Simulation summary

Within HSE06 hybrid DFT, orthorhombic Zn4BeSe3Te2 [No. 44] is found to have a calculated smallest direct gap of 2.212 eV. Within r2SCANh, orthorhombic PdP2O6 [No. 53] (under uniaxial strain of +3% in the [100] direction, other dimensions fixed) is found to have a calculated smallest direct gap of 3.178 eV. tetragonal Sc2AgAsSe2 [No. 119] (lattice parameters set to AgGa2AsSe2 values) was studied in BEEF-vdW, where its calculated smallest direct gap equals 1.344 eV. tetragonal SrLiNaSiO4 [No. 82] (ε_biax = -3% in the (001) plane) was studied in HSE06 hybrid DFT, where its calculated smallest direct gap equals 6.803 eV. Within HSE06 hybrid DFT, Ni3NCl2I [Pm] (remark: doubtful) is found to have a calculated smallest direct gap of 1.219 eV and a largest spin moment on one atom of 1.525 μB. tetragonal CuBiSeO [No. 129] (+1.5% biaxial (001) strain at constant perpendicular cell length) was studied in r2SCAN0 (remark: doubtful), where its calculated smallest direct gap equals 2.026 eV. Within HSE06 hybrid DFT, tetragonal Al8NP7 [No. 115] is found to have a calculated smallest direct gap of 1.711 eV. rhombohedral Li2CsSb [No. 166] was studied in HSE12, where its calculated smallest direct gap equals 1.333 eV and its hole mass (harmonic mean over directions) equals 0.322 m_e. trigonal ZrAs2O6F2 [No. 164] was studied in DFT (PBEsol), where its calculated smallest direct gap equals 3.916 eV. Within HSE06 hybrid DFT, α-quartz SiO2 [No. 154] (at 8 GPa) is found to have a calculated smallest direct gap of 8.508 eV. In experiments on SiO2 (P42/mnm) at ambient pressure, the optical gap is 8.75 eV (single crystal, 290 K, optical absorption threshold). Within HSE06+D3(BJ), AuH4WNS4 [I-4] is found to have a calculated smallest direct gap of 2.553 eV. Within HSE06 hybrid DFT, tetragonal HgAg2GeTe4 [No. 82] (ε_biax = +1.5% in the (001) plane) is found to have a calculated smallest direct gap of 0.543 eV, an energy relative to the unstrained cell of 1.730 meV/atom and a mean in-plane stress, positive in tension of 0.583 GPa. Within DSH, tetragonal Zn5S2SeTe2 [No. 119] is found to have a calculated smallest direct gap of 2.365 eV. monoclinic GaAlIn2As2Sb2 [No. 6] (ε_biax = -1.5% in the (001) plane) was studied in QSGW, where its calculated smallest direct gap equals 0.692 eV. monoclinic ZnSr2I6 [No. 12] was studied in r2SCAN meta-GGA, where its calculated smallest direct gap equals 2.520 eV. Within DD-RSH-CAM, monoclinic Al3InN4 [No. 6] (ε_biax = -1% in the (010) plane) is found to have a calculated smallest direct gap of 4.046 eV. Within mTASK, cubic ThO2 (at 6 GPa) is found to have a calculated smallest direct gap of 6.212 eV. In experiments on ThO2 (fluorite (cubic), Fm-3m) at ambient pressure, the band gap is 5.4 eV (single crystal, spectroscopic ellipsometry). trigonal VTaN2 [No. 157] (lattice parameters set to TaNbN2 values) was studied in HISS (remark: doubtful), where its calculated smallest direct gap equals 0.665 eV. Within HSE12s, Ca4AsSbO [I4mm] (-0.8% biaxial strain in the (100) plane) is found to have a calculated smallest direct gap of 1.984 eV. Within HSE06 hybrid DFT, rhombohedral CsBrF6 [No. 166] (ε_biax = +2.25% in the (11-20) plane) is found to have a calculated smallest direct gap of 5.335 eV. Within RS-DDH, B1 AgCl (under uniaxial strain of +1.6% in the [111] direction, other dimensions fixed) is found to have a calculated smallest direct gap of 4.972 eV. As measured, unstrained AgCl (Fm-3m) has a smallest direct gap of 5.15 eV. orthorhombic Y2S2Te [No. 71] was studied in TASK, where its calculated smallest direct gap equals 3.145 eV. Within ωB97X, cubic perovskite TaKO3 (uniaxial strain ε = +1.5% along [110]) is found to have a calculated smallest direct gap of 8.991 eV. As measured, unstrained TaKO3 (Pm-3m) has a smallest direct gap of 4.35 eV (single crystal, spectroscopic ellipsometry). cubic TaInSr2O6 [No. 225] was studied in GW (G0W0 from r2SCAN), where its calculated smallest direct gap equals 6.117 eV. Experiment gives TaInSr2O6 (P21/c) a band gap of 3.84 eV (powder, diffuse reflectance).